{"formula": "ordered Mg₀.₅Cd₀.₅PbN₂", "sg": "I-4", "xc": "TPSS", "computed energy band gap [eV]": 0.00}
{"formula": "Ag₂GeO₃", "sg": "P2₁2₁2₁", "lab value": "Ag2GeO3 (phase not stated): band gap = 1.8 eV", "xc": "optPBE-vdW", "computed energy band gap [eV]": 0.25}
{"formula": "CsAuHgTe₂", "sg": "Cmme", "xc": "HSE06", "formation enthalpy [eV atom⁻¹]": -0.58}
{"formula": "Mg₆Tl₂N", "sg": "Fm-3m", "xc": "PBEsol", "DOS near E_F (about ±0.2 eV) [states/eV per atom]": 0.435}
{"formula": "ordered Ba₀.₅Sr₀.₅In₀.₇₅Ga₀.₂₅Al", "sg": "I4mm", "xc": "PET-OMat-S (machine-learned potential)", "average volume per atom [Å^3/atom]": 29.9}
{"formula": "CsHF", "sg": "C2/m", "case": "uniaxial strain ε = -0.75% along [100]", "xc": "LDA", "remark": "doubtful: it relaxed to a cell whose proportions differ from the given one's by over 8%", "average volume per atom [Å^3/atom]": 20.0}
{"formula": "ZrVB4", "sg": "Immm", "xc": "HSE06", "DOS near E_F (about ±0.2 eV) [states/eV per atom]": 0.302}
{"formula": "ordered ZrTiAs₀.₅Sb₀.₅", "sg": "I4mm", "xc": "PET-OMAD-S (machine-learned potential)", "formation enthalpy [eV atom⁻¹]": -0.87}
{"formula": "rutile SnO₂", "sg": "P4₂/mnm", "lab value": "highest zone-centre phonon = 779.5 cm⁻¹ (rutile, powder, 80 K, Raman spectroscopy)", "xc": "PBEsol", "remark": "without LO-TO splitting", "highest-frequency Γ mode without LO–TO splitting [cm-1]": 733}
{"formula": "YNiGa₂Al₄", "sg": "P4/mmm", "xc": "MACE-MPA-0 (machine-learned potential)", "modulus of rigidity (Hill average) [GPa]": 46.99, "E_Hill [GPa]": 119.1, "elastic stiffness coefficient c11 [GPa]": 151.5, "elastic stiffness coefficient c12 [GPa]": 51.65, "elastic stiffness coefficient c13 [GPa]": 58.86, "elastic stiffness coefficient c33 [GPa]": 127.6}
{"formula": "AlNb₅", "sg": "Cmmm", "case": "pressure: 7.5 GPa", "xc": "PBEsol", "DOS near E_F (about ±0.2 eV) [states/eV per atom]": 0.850}
{"formula": "HfCo₂ZnGe₂", "sg": "P-3m1", "xc": "LDA", "DOS near E_F (about ±0.2 eV) [states/eV per atom]": 0.702}
{"formula": "Rh2PtNiAl4", "sg": "R-3m", "case": "+4.5% shear strain between [1-100] and [0001]", "xc": "HSE06", "DOS near E_F (about ±0.2 eV) [states/eV per atom]": 0.290, "strain energy [meV atom⁻¹]": -5.921, "σ_shear [GPa]": -0.960}
{"formula": "Ca₄TeSIBr", "sg": "P2/m", "xc": "r2SCAN", "formation enthalpy [eV atom⁻¹]": -1.76}
{"formula": "LaSc2Cu", "sg": "P4mm", "xc": "LDA", "remark": "without LO-TO splitting", "highest-frequency Γ mode without LO–TO splitting [cm-1]": 199}
{"formula": "ordered Al₀.₇₅In₀.₂₅As₀.₂₅Sb₀.₇₅", "sg": "Cm", "xc": "HSE06", "average volume per atom [Å^3/atom]": 28.9}
{"formula": "Ni5AlAs", "sg": "P4/mmm", "xc": "optB86b-vdW", "DOS near E_F (about ±0.2 eV) [states/eV per atom]": 0.215}
{"formula": "Ca₄La₄IrRu", "sg": "I4/mmm", "case": "under biaxial strain of +1% in the (001) plane", "xc": "r2SCAN", "lattice constant a [angstrom]": 7.941, "cell parameter along the c axis [angstrom]": 11.75, "theoretical density [g/cm3]": 4.524, "avg. NN distance r_NN [angstrom]": 3.048, "minimum first-shell coordination distance d_min of Ru [angstrom]": 2.772, "longest Ru–neighbour distance in the first coordination sphere [angstrom]": 2.958}
{"formula": "wurtzite MgSe", "case": "under biaxial strain of +1% in the (0001) plane", "xc": "PBEsol", "static dielectric constant ε_0": 7.4}
{"formula": "KGeO₆I", "sg": "P312", "case": "uniaxial strain ε = -1.2% along [1-100]", "xc": "r2SCAN", "average volume per atom [Å^3/atom]": 14.6}
{"formula": "ordered In₀.₅Ga₀.₅P₀.₅Sb₀.₅", "sg": "Pmm2", "xc": "r2SCAN", "computed energy band gap [eV]": 0.00}
{"formula": "Ti6PtAs2", "sg": "P-62m", "xc": "PET-OMat-S (machine-learned potential)", "modulus of rigidity (Hill average) [GPa]": 55.73, "E_Hill [GPa]": 147.2, "elastic stiffness coefficient c11 [GPa]": 216.2, "elastic stiffness coefficient c12 [GPa]": 105.8, "elastic stiffness coefficient c13 [GPa]": 106.9, "elastic stiffness coefficient c33 [GPa]": 168.2}
{"formula": "HfNb₄", "sg": "C2/m", "xc": "PBEsol", "DOS near E_F (about ±0.2 eV) [states/eV per atom]": 1.467}
{"formula": "Zr₃VRu₄", "sg": "Im-3m", "xc": "HSE06", "bulk elastic modulus [GPa]": 203}